DFT results

* orthorhombic ZnSiN2, Ga_{Si} defect, 25% Ga doping: DFT-PBE unit cell dimension a 5.365 angstrom, length of lattice vector b 6.356 angstrom, cell length c 5.134 angstrom, average bond length at the dopant site (4 nearest neighbors) 1.940 angstrom, lattice volume change on a per-atom basis 3.546 %
* Zn4SSeTe2 (space group P3m1), B substituting for Zn (next to 1 S and 3 Te), 1 in 16: DFT-PBEsol (remark: doubtful: the moment doesn't fit the electron count, so bands are partly filled on this k-mesh) cell spin magnetic moment 0.555 μ_B, maximum spin magnetic moment on a single atom 0.116 μ_B
* As (space group Cmce), isolated sheet, number of layers: 2: rev-vdW-DF2 valence band maximum below the vacuum level 4.48 eV
* (010)-oriented NbVP2 surface (space group Imm2), 6.6-Å-thick slab: DFT-PBE WF 4.27 eV
* MgHfTiO5 (space group C2/m): DFT-PBEsol shortest interatomic distance d_min 1.844 angstrom
* L10 NiFe (space group P4/mmm), (101) surface, 12.1 Å film: DFT-PBEsol electronic density of states near the Fermi level (within about 0.2 eV) 0.811 states/eV per atom, spin polarisation of the electronic states near the Fermi level -51.48 %, maximum spin magnetic moment on a single atom 2.739 μ_B
* (001)-oriented beta-SnF2 surface (space group P2_12_12_1), 16.5-Å-thick slab: DFT-PBE (remark: doubtful: it includes the strain energy of another functional's geometry) E_surf 0.00 J/m^2
* ordered InSb0.25P0.75 (space group P-43m): GFN1-xTB (tight binding) volume per atom 28.2 Å³/atom
* K2BiNbO6 (space group Fm-3m), Mo_{Bi} defect, sublattice concentration 1/4: DFT-PBEsol substitution energy E_sub -5.32 eV
* SrBi2O6 (space group P-31m): DFT-PBEsol theoretical E_gap 1.31 eV; vs lab value: optical gap = 2.0 eV (diffuse reflectance)
* InTe (space group P-6m2), isolated sheet, 1-layer-thick film: r2SCAN+D3(BJ) cleaving energy 0.23 J/m^2
* ordered ZnSi0.75Ge0.25N2 (space group P1), V_{Zn}^{0} defect (site 1 of 4), 32-atom cell, chemical potentials of the pure elements: DFT-PBEsol E_form 5.06 eV
* Sb2Se3, isolated sheet: HSE06@PBE EA 4.23 eV
* ordered Si0.75Ge2.25N4 (space group P1): DFT (LDA) D_calc 4.890 g cm⁻³, average distance from each atom to its closest neighbor 1.769 angstrom, unit cell dimension a 5.819 angstrom, length of lattice vector b 8.048 angstrom, cell length c 8.048 angstrom, average distance d_avg from Ge to the 4 nearest atoms 1.827 angstrom
* GeP, isolated sheet: DFT-HSE06 theoretical E_gap 2.33 eV
* (010)-oriented ordered AlAs0.75Sb0.25 surface (space group Cm), 8.3-Å-thick slab: PET-OMAD-S+D3(BJ) (machine-learned potential) E_surf 0.96 J/m^2
* SrPbTi2O6 (space group Pmm2): DFT-PBE theoretical largest eigenvalue gap in the neighborhood of the Fermi level 2.209 eV, theoretical occupied-unoccupied gap 2.209 eV; vs lab value: Pb0.5Sr0.5TiO3 (alloy): optical gap = 3.55 eV (film)
* TaVP2 (space group Imm2): DFT-PBEsol lowest zone-center optical phonon frequency (negative if imaginary) 179.5 cm⁻¹
* Cd5S4Te (space group I-4m2): DFT-r2SCAN formation energy per atom -0.75 eV atom⁻¹
* W2MoS4Se2, Se_{W}^{0} defect (next to 4 S and 2 Se) in a sheet, 27-atom simulation cell: PW91 theoretical largest eigenvalue gap in the neighborhood of the Fermi level 0.843 eV, theoretical occupied-unoccupied gap 0.139 eV
* Si3Ge2C3 (space group Fmm2): GFN1-xTB (tight binding) volume per atom 14.2 Å³/atom
* (111)-oriented Ag3Pd surface (space group Pm-3m), 9.4-Å-thick slab: RPBE (remark: doubtful: it includes the strain energy of another functional's geometry) E_surf 0.79 J/m^2
* ordered Mg0.75Zn0.25Se (space group Pm-3m): PBE+D3 volume per atom 20.5 Å³/atom
* Ti2AlC MAX phase (space group P6_3/mmc), V_{Ti}^{0} defect, 32-atom cell, chemical potentials of the pure elements: PET-OMat-S (machine-learned potential) E_form 5.10 eV
* (001)-oriented rock salt ZnO surface, 12.8-Å-thick slab: WC (remark: doubtful: it includes the strain energy of another functional's geometry) E_surf 0.78 J/m^2
* CsCrP2Te7 (space group C2): DFT-PBE average distance d_avg from P to the 4 nearest atoms 2.543 angstrom
* In6Sb2AsP3 (space group P31m): SevenNet-0 (machine-learned potential) volume per atom 30.2 Å³/atom
* (110)-oriented ordered Si1.5Ge0.5C surface (space group C222_1), 9.1-Å-thick slab: PW91 EA 4.26 eV
* ε-InSe: PBE+D3(BJ) theoretical largest eigenvalue gap in the neighborhood of the Fermi level 0.287 eV, theoretical occupied-unoccupied gap 0.287 eV; vs lab value: band gap = 1.31 eV (4 K, near-band-edge photoluminescence peak)
* 3C-SiC (space group F-43m): DFT-PBEsol volume per atom 10.4 Å³/atom; vs lab value: volume = 10.35 Å³/atom (diffraction)
* ordered Mg0.75Cd0.125Zn0.125Se (space group Cmmm), Cu_{Mg} defect (site 2 of 2), sublattice concentration 1/12: DFT (LDA) (remark: doubtful) cell spin magnetic moment 0.243 μ_B, maximum spin magnetic moment on a single atom 0.072 μ_B
* tetradymite-type Sb2SeTe2 (space group R-3m), sheet, 2 layers: PBE+D3 valence band maximum below the vacuum level 4.78 eV